DFT results

With r2SCAN, we obtain for orthorhombic inverse perovskite Ca₃SiO (space group Pnma) (+1% (010) biaxial strain) a calculated E_gap of 0.30 eV. In the lab, unstrained Ca3SiO (Pnma) shows a band gap of 0.87 eV (powder, diffuse reflectance).
With GW (G0W0@r²SCAN), we obtain for C10H6Cl2N2S2 (space group P-1) (at 1 GPa) a calculated E_gap of 4.17 eV.
With GW (G0W0@r²SCAN), we obtain for β-SnS (space group Cmcm) (+1% biaxial strain in the (001) plane) a calculated E_gap of 0.79 eV. As measured, unstrained SnS (orthorhombic layered, Pnma) has a band gap of 1.15 eV (80 K, optical absorption).
With WC, we obtain for Ca₂HfBiO₆ (space group R3) (uniaxial [11̄00] strain of +3%, laterally clamped) a calculated E_gap of 0.00 eV.
Calculations on La3Cu3Bi4 (space group I-43d) (+2% uniaxial strain along [110]) with PBEsol yield a calculated E_gap of 0.24 eV.
Calculations on Hf₄AuIn₃ (space group I4/mmm) with BEEF-vdW yield a calculated E_gap of 0.00 eV.
With LDA, we obtain for YSnGe (space group P6₃/mmc) a calculated E_gap of 0.00 eV.
With HSE06, we obtain for hexagonal germanium(IV) oxide a calculated E_gap of 5.53 eV. Experiment gives GeO2 (P3121) a band gap of 6.6 eV (hexagonal, quartz type).
Calculations on FeVSb₂O₈F₂ (space group P1̄) with WC yield a calculated E_gap of 0.00 eV.
Calculations on Cd₅OTe₄ (space group I4̄m2) (under 2 GPa) with HSE06 yield a calculated E_gap of 1.34 eV.
With r²SCAN+SOC, we obtain for CrNbF₆ (space group P4/mmm) (spin-unpolarized) a calculated E_gap of 0.00 eV.
Calculations on C₆H₄F₈N₂O₆ (space group P1̄) (-0.5% axial strain in the [100] direction) with vdW-DF3-opt2 yield a calculated E_gap of 4.33 eV.
Calculations on La3Ga4 (space group Immm) with HSE06 yield a calculated E_gap of 0.00 eV.
With r²SCAN0, we obtain for C₅H₁₃N₃O₃ (space group P1̄) (-2% (001) biaxial strain) a calculated E_gap of 6.78 eV.
With LDA, we obtain for Cl (elemental chlorine) (space group Cmce) (under 6 GPa) a calculated E_gap of 1.68 eV.
Calculations on Al₆N₅As (space group R3) (+0.5% (0001) biaxial strain) with r2SCAN yield a calculated E_gap of 2.69 eV.
Calculations on TeSe₃O (space group P1) ((001) plane strained biaxially by +3%, remaining dimensions unchanged) with HSE06 yield a calculated E_gap of 1.83 eV.
Calculations on Ag₃SbO₄ (space group C2/c) with BEEF-vdW yield a calculated E_gap of 0.00 eV.
With rev-vdW-DF2, we obtain for CdClI (space group P2/m) a calculated E_gap of 2.11 eV.
With rVV10, we obtain for ordered Tl₂S₀.₅Se₀.₅ (space group C2/m) (-0.8% (010) biaxial strain) a calculated E_gap of 0.00 eV.
Calculations on NiN₄H₆O₄ (space group C2/m) (under 2 GPa) with HSE06 yield a calculated E_gap of 3.23 eV.
With HSE06, we obtain for Zn₆Se₅Te (space group P3̄m1) a calculated E_gap of 0.00 eV.
Calculations on GeSc2HfO6 (space group P-6m2) with vdW-DF-cx yield a calculated E_gap of 0.00 eV.
Calculations on Ca₃Ga₂O₆ (space group I4/mmm) (-1% axial strain in the [100] direction) with PBEsol yield a calculated E_gap of 1.60 eV.